| Crystal | Space group | Case | Method | Remark | Result | measured |
|---|---|---|---|---|---|---|
| AlB2-type TiB2 | P6/mmm | - | PBEsol | - | density of states within about 0.2 eV of the Fermi level 0.126 states/eV per atom | - |
| CuAu-ordered Ga2SbAs | P-4m2, tetragonal | - | MACE-MPA-0 (machine-learned potential) | - | bulk modulus 51 GPa | - |
| 3C-silicon carbide | F-43m, cubic | silicon-site phosphorus, substituted fraction x = 1/16 | PBE | - | lattice constant a 4.367 Å; mean distance from the doped site to its 4 nearest neighbours 1.829 Å; change in volume per atom -0.831 % | - |
| HfMoP2 | Imm2, orthorhombic | (010) slab, 6.8 Å thin film | PBE | - | density of states within about 0.2 eV of the Fermi level 0.669 states/eV per atom | - |
| NbW3S4Se4 | R3m, rhombohedral | - | PBE+D3(BJ) | - | lattice constant a 6.532 Å; lattice constant c 18.10 Å; density 8.108 g/cm³; mean distance to the nearest neighbour 2.454 Å; mean spacing of the layers 6.033 Å | - |
| MoSeTe | P-6m2, hexagonal | neutral native molybdenum interstitial, 24-atom host supercell, chemical potentials taken from the elemental phases | rev-vdW-DF2 | - | formation energy 3.0 eV | - |
| Ru2Cu3Al5 | C2/m, monoclinic | - | PBEsol | - | density of states within about 0.2 eV of the Fermi level 0.379 states/eV per atom; shear modulus (Hill average) 78.55 GPa; Young's modulus (Hill average) 202.9 GPa | - |
| fluorite-type cobalt disilicide | Fm-3m, cubic | (110) slab, 5.6 Å thin film | PBEsol | - | work function 4.9 eV | CoSi2 (Fm-3m): work function 4.4 eV |
| W2Mo2S5Se3 | Cm, monoclinic | - | r2SCAN+D3(BJ) | - | formation energy -0.9 eV/atom | - |
| InGaAl2S6 | Cm, monoclinic | (010) slab, 7.4 Å thin film | PBEsol | - | ionization energy 5.4 eV | - |
| AgCu3As4S4 | Pm, monoclinic | neutral vacant arsenic site (site 2 of 4), 24-atom host supercell, chemical potentials taken from the elemental phases | PET-OMAD-S (machine-learned potential) | - | formation energy 1.3 eV | - |
| Pd2Pt4Ge3 | Amm2, orthorhombic | - | PET-OMat-S (machine-learned potential) | - | volume 16 Å³/atom | - |
| PdNiGe2 | Pmn21 | (100) surface, 7.1 Å film | PBE | - | work function 4.5 eV | - |
| TaMoN2 | P63/mmc, hexagonal | - | r2SCAN | - | lattice constant a 2.899 Å; lattice constant c 11.48 Å | - |
| WMo2 | Fmmm | (001) surface, 20.0 Å film | PBE | - | work function 4.5 eV | - |
| Ir4C | Pm-3m | - | PET-OMat-S (machine-learned potential) | - | volume 14 Å³/atom | - |
| CaCdBr4 | C2/m | sheet, 2 layers | LDA | - | ionization energy 7.5 eV | - |
| aluminum tantalate | Cmc21, orthorhombic | - | PBE | - | calculated band gap 3.5 eV | - |
| 1T-NiTe2 | P-3m1 | - | PBE | - | density of states within about 0.2 eV of the Fermi level 0.561 states/eV per atom; mean Fermi velocity 5.624 10⁵ m/s | - |
| zirconium titanate | C2/m, monoclinic | (110) slab, 7.4 Å thin film | r2SCAN | - | electron affinity 3.7 eV | - |
| β-GaS | P63/mmc | sheet, 4 layers | PBEsol+D3(BJ) | - | calculated smallest direct gap 1.772 eV | bulk GaS (P63/mmc): smallest direct gap 2.79 eV (powder, diffuse reflectance) |
| KNbO3 | Amm2 | neutral O vacancy (5-fold site), 30-atom cell | PBEsol | doubtful: it relaxed to a cell whose proportions differ from the given one's by over 8% | net spin moment of the cell 0.579 μB; largest spin moment on one atom 0.089 μB | - |
| HfCu | Pm-3m, cubic | (110) slab, 6.8 Å thin film | PBEsol | - | mean distance to the nearest neighbour 2.710 Å; distance between the film's outermost nuclei 4.486 Å; shortest distance between two atoms 2.667 Å | - |
| CsCuO2 | Cmcm, orthorhombic | copper-site zinc, 25% Zn doping | B3LYP | - | calculated gap between filled and empty levels 2.154 eV; net spin moment of the cell 1 μB; largest spin moment on one atom 0.226 μB | - |
| Al3GaAs4 | P-43m, cubic | - | HSEsol | doubtful: it includes the strain energy of another functional's geometry | energy of mixing from AlAs and GaAs in the F-43m structure 2.314 meV/atom | - |
| Ag2CuSn | Pmn21 | - | MACE-MPA-0 (machine-learned potential) | - | volume 18 Å³/atom | - |
| EuAg4Au | Cmmm, orthorhombic | - | PBEsol | - | volume 20 Å³/atom | - |
| RuCoAl2 | P4/mmm, tetragonal | - | PBEsol | - | density of states within about 0.2 eV of the Fermi level 0.541 states/eV per atom; mean Fermi velocity 4.101 10⁵ m/s | - |
| MgZnSSe | P3m1, trigonal | (11-20) slab, 10.0 Å thin film | WC | - | calculated smallest direct gap 2.420 eV | - |
| CsAg3Cl4 | Pm-3m, cubic | - | PBEsol | doubtful | hole mass (harmonic mean over directions) 0.915 m_e | - |
| chromium | Im-3m, cubic | (111) slab, 11.4 Å thin film | r2SCAN | - | surface energy 3.8 J/m2 | Cr (Im-3m): mean surface energy 2.3 J/m² (solid-vapor, at the melting point) |
| Zr2PdZn | P4/mmm | - | PBEsol | - | volume 18 Å³/atom | - |